[hybrid DFT (HSE06)] Y₂CS (No. 194): calculated least direct gap = 0.98 eV, density = 4.82 g/cm³
[hybrid DFT (HSE06)] Cs₃GeTe₃ (No. 15): calculated least direct gap = 1.93 eV
[hybrid DFT (HSE06)] spinel CoRh₂S₄: calculated least direct gap = 1.50 eV
[hybrid DFT (HSE06)] SrLaTa2O3N3 (Pmc21): calculated least direct gap = 2.46 eV, density = 8.59 g/cm³
[hybrid DFT (HSE06)] InGa2N3 (Pna21): calculated least direct gap = 2.17 eV
[hybrid DFT (HSE06)] SrHg₃B₄O₁₀ (No. 1): calculated least direct gap = 3.82 eV, calculated band gap with spin-orbit coupling = 3.76 eV
[hybrid DFT (HSE06)] BiAs₃O₆ (No. 198): calculated least direct gap = 4.52 eV, calculated band gap with spin-orbit coupling = 3.95 eV, density = 4.54 g/cm³, energy above competing phases = 81 meV/atom
[r2SCAN+U] LiMnF₃ (No. 165): calculated least direct gap = 4.43 eV
[hybrid DFT (HSE06)] CsBaP (No. 60): calculated least direct gap = 1.96 eV, calculated band gap with spin-orbit coupling = 1.96 eV
[hybrid DFT (HSE06)] RaTaNbSe₄ (No. 6): calculated least direct gap = 0.24 eV, density = 7.36 g/cm³, energy above competing phases = 81 meV/atom
[hybrid DFT (HSE06)] Sr2SnO4 (Pbam): calculated least direct gap = 4.20 eV; vs experiment: Sr2SnO4 (Cmce): optical gap 4.6 eV (roughly, at an unstated temperature, by optical absorption)
[hybrid DFT (HSE06)] delafossite YCuO₂ (No. 166): calculated least direct gap = 4.02 eV, calculated band gap with spin-orbit coupling = 3.90 eV; vs experiment: YCuO2 (phase not stated): optical gap 3.5 eV
[hybrid DFT (HSE06)] Rb3BaYZrSb4 (P1): calculated least direct gap = 1.16 eV, calculated band gap with spin-orbit coupling = 1.13 eV
[hybrid DFT (HSE06)] vacancy-ordered double perovskite Cs₂TeBr₆: calculated least direct gap = 2.81 eV
[r2SCANh] LuGaO3 (P21/c): calculated least direct gap = 4.77 eV, density = 7.32 g/cm³, energy above competing phases = 52 meV/atom; vs experiment: LuGaO3 (phase not stated): density 8.8 g/cm³
[DFT (PBEsol)] MgHfO₂ (No. 194): calculated least direct gap = 1.39 eV, calculated band gap with spin-orbit coupling = 0.29 eV
[HSE06+D3] CsBr3 (P63/mmc): calculated least direct gap = 1.45 eV, calculated band gap with spin-orbit coupling = 1.42 eV, density = 4.60 g/cm³, energy above competing phases = 66 meV/atom
[hybrid DFT (HSE06)] IrSiS (No. 14): calculated least direct gap = 1.62 eV, calculated band gap with spin-orbit coupling = 0.54 eV, density = 9.03 g/cm³, energy above competing phases = 80 meV/atom
[hybrid DFT (HSE06)] As2TeO8 (P21/c): calculated least direct gap = 3.34 eV, calculated band gap with spin-orbit coupling = 3.35 eV, density = 5.47 g/cm³, energy above competing phases = 54 meV/atom
[r2SCAN+rVV10] ZnBeTe₂ (No. 33): calculated least direct gap = 2.30 eV
[hybrid DFT (HSE06)] Sr₈As₅Br (No. 82): calculated least direct gap = 1.89 eV
[hybrid DFT (HSE06)] LuScPdB₃C₃Bi (No. 146): calculated least direct gap = 0.64 eV
[HSE06+D3] As₄S₄ (No. 14): calculated least direct gap = 2.52 eV, density = 3.84 g/cm³, energy above competing phases = 26 meV/atom; vs experiment: density 3.6 g/cm³ (realgar, specific gravity of mineral)
[hybrid DFT (HSE06)] rocksalt LaP: calculated least direct gap = 0.49 eV
[hybrid DFT (HSE06)] Cs₄Ta₂S₁₁ (No. 29): calculated least direct gap = 2.66 eV
[hybrid DFT (HSE06)] Ba₃Ir₂O₉ (No. 167): calculated least direct gap = 2.35 eV
[hybrid DFT (HSE06)] FeGeS (Pmn21): calculated least direct gap = 1.48 eV
[hybrid DFT (HSE06)] (Se4S2)(Se6)2 (P-1): calculated least direct gap = 2.55 eV
[hybrid DFT (HSE06)] CuAsSe (Pnma): calculated least direct gap = 0.24 eV, density = 5.53 g/cm³, energy above competing phases = -41 meV/atom; vs experiment: CuAsSe (Pbcn): density 5.5 g/cm³ (single crystal, measured density)
[r2SCAN+D4] ordered GaTe₀.₂₅Se₀.₇₅ (No. 156): calculated least direct gap = 1.11 eV
[hybrid DFT (HSE06)] Pb2TiPoO6 (C2/m): calculated least direct gap = 2.79 eV, calculated band gap with spin-orbit coupling = 2.09 eV, density = 9.11 g/cm³, energy above competing phases = 107 meV/atom
[hybrid DFT (HSE06)] Li₂SrGeS₄ (No. 121): calculated least direct gap = 3.24 eV, density = 2.99 g/cm³, energy above competing phases = -30 meV/atom; vs experiment: band gap 3.75 eV (powder, optical absorption edge), density 3.027 g/cm³ (tetragonal, calculated from X-ray cell)